First-principles data

[MACE-MPA-0 (machine-learned potential)] GaB₂P₃ in I-4m2, no. 119, S-for-P substitution (S_{P}) (next to 2 B), 1 in 15: substitution energy = 0.2 eV
[DFT (PBEsol)] rock-salt magnesium selenide(001) surface in Fm-3m, no. 225, 16.3 Å film: electron affinity (EA) = 3.4 eV
[DFT (PBE)] Ba2PbO4 in Pbam: cell volume per atom = 18 A^3/atom [measured: Ba2PbO4 (I4/mmm): volume = 17.53 Å³/atom (diffraction)]
[DFT (PBEsol)] Pb₃SnGe₄ in I-42m, no. 121: density of electronic states g(E) within roughly 0.4 eV on either side of the Fermi level = 0.155 states/eV per atom